Computed values

At the DFT-PBEsol level, ordered Si0.5Ge0.5O2 [P21] shows a calculated minimum direct band gap of 3.996 eV.
According to DFT-PBE, the (101) surface of La2Ni2In [P4/mbm] (3.5 Å film) has an average distance from each atom to its closest neighbor of 2.632 angstrom, a separation of the film's two opposite outermost atomic planes of 3.056 angstrom and a shortest interatomic distance of 2.543 angstrom.
According to DFT (LDA), the (100) surface of D0a NbNi3 (4.2-Å-thick slab) (remark: doubtful: it includes the strain energy of another functional's geometry) has an E_surf of 2.62 J/m².
At the DFT-PBEsol level, V(O)^{×} (site 3 of 3) in tantalum pentoxide (Ta2O5) [Pbam] (28-atom simulation cell, O-rich chemical potentials) (remark: doubtful: it includes the strain energy of another functional's geometry) shows an E_form of 6.35 eV.
According to MACE-MPA-0 (machine-learned potential), Ag1 In1 Se1 Te1 [Pmm2] has a mean atomic volume of 32.0 A^3/atom.
According to DFT-PBE, the (110) surface of chalcopyrite ZnSnP2 [I-42d] (4.0 Å film) has an E_vac − E_VBM of 5.33 eV. In experiments on ZnSnP2 (I-42d), the ionisation energy is 5.2 eV.
At the DFT (LDA) level, the (111) surface of L12 PdPt3 (4.6-Å-thick slab) (remark: doubtful: it includes the strain energy of another functional's geometry) shows an E_surf of 2.11 J/m².
At the DFT-PBEsol level, Mn(Nb) in TaNbCoAl intermetallic [F-43m] (1 in every 8 substituted) shows a unit-cell parameter a of 6.171 angstrom, an average distance from the dopant site to its 8 nearest neighbors of 2.554 angstrom and a volume change per atom of -1.831 %.
According to DFT-PBE, V(C)^{×} in wurtzite germanium carbide [P63mc] (48-atom simulation cell, Ge-rich chemical potentials) has an E_form of 3.63 eV.
At the PET-OMat-S (machine-learned potential) level, Co2 Ge1 Ni2 Si3 [Pm] shows a shear modulus (VRH average) of 68.94 GPa, a polycrystalline Young's modulus (Hill) of 182.0 GPa, a highest Gamma-point phonon wavenumber of the calculated cell of 405.3 cm^-1, a ν (Hill average) of 0.320, a vL (polycrystal) of 6.274 km/s and a S-wave velocity of the polycrystalline material of 3.229 km/s.
At the SevenNet-0+D3(BJ) (machine-learned potential) level, O(i)^{×} in scandium indium nitride (Sc2InN3) [I4/mmm] (30-atom cell, μi = μi(pure element)) shows an E_form of 0.77 eV.
According to DFT-PBEsol, W2CrReO12 [I4/mmm] (remark: doubtful: it includes the strain energy of another functional's geometry) has a formation energy from the elements of -1.84 eV per atom.
At the DFT-PBEsol level, Ge(N) (site 1 of 4) in yttrium gallium nitride (YGa3N4) [P3m1] (dopant: Ge, 25%) (remark: doubtful: the k-mesh, or the interpolation on it, may be too coarse) shows a net spin magnetisation per cell of 0.086 Bohr magnetons and a largest single-site spin moment (m_max) of 0.048 Bohr magnetons.
At the DFT-PBE level, the (11-20) surface of ordered Ta0.5Nb0.5C [P-6m2] (7.4-Å-thick slab) shows an E_surf of 2.29 J/m².
According to DFT (LDA), yttrium thorium nitride (YThN2) [P4/mmm] has an electronic density of states near the Fermi level (within about 0.4 eV) of 0.258 states/eV per atom and a ΔE_mix vs. Fm-3m ThN and Fm-3m YN of 25.28 meV atom⁻¹.
According to DFT-PBEsol, copper manganese antimonide (CuMnSb) [I-4m2] has an electronic density of states near the Fermi level (within about 0.4 eV) of 0.433 states/eV per atom and a largest single-site spin moment (m_max) of 3.778 Bohr magnetons. In the lab, CuMnSb (cubic half-Heusler, F-43m) shows an ordered moment of 3.9 μB (for Mn).
At the DFT-r2SCAN level, the (001) surface of PdNi intermetallic [C2/m] (17.3-Å-thick slab) shows an electronic density of states near the Fermi level (within about 0.2 eV) of 0.969 states/eV per atom, a spin polarization around the Fermi energy of -73.20 % and a largest single-site spin moment (m_max) of 1.019 Bohr magnetons.
According to DFT-PBEsol, the (100) surface of ordered Si0.5Sn0.5 [Imm2] (H-terminated 8.4 Å slab) has a conduction band minimum below the vacuum level of 3.50 eV.
At the r2SCAN+rVV10 level, the (100) surface of FeB-type HfSi [Pnma] (3.4 Å film) shows an electronic density of states near the Fermi level (within about 0.2 eV) of 0.811 states/eV per atom.
At the PBE+D3(BJ) level, a freestanding sheet of ordered Bi2S1.5Se1.5 [C2/m] (1L) shows an average distance from each atom to its closest neighbor of 2.804 angstrom, a height difference Δz between the highest and lowest atoms of 7.120 angstrom, a unit-cell parameter a of 4.055 angstrom and a unit-cell parameter b of 7.015 angstrom.
At the DFT-r2SCAN level, V(Sc)^{×} (site 2 of 3) in yttrium scandium aluminum nitride (YSc3Al2N6) [P3m1] (48-atom cell, μi = μi(pure element)) shows an E_form of 9.96 eV.
At the PW91 level, the (11-20) surface of barium disilicide (BaSi2) [P6/mmm] (4.1-Å-thick slab) shows a calculated VBM–CBM gap of 0.00 eV. In the lab, bulk BaSi2 (orthorhombic, BaSi2 type, Pnma) shows a band gap of 1.3 eV (300 K, indirect; one of two listed values).
According to SevenNet-0 (machine-learned potential), PdNi3 intermetallic [Pmmm] has a softest optical mode frequency at q = 0 (negative if unstable) of 100.3 cm^-1.
According to rev-vdW-DF2, a freestanding sheet of Fe6 S1 Se5 [Pm] (number of layers: 2) (remark: doubtful) has a cleaving energy of 0.39 J/m².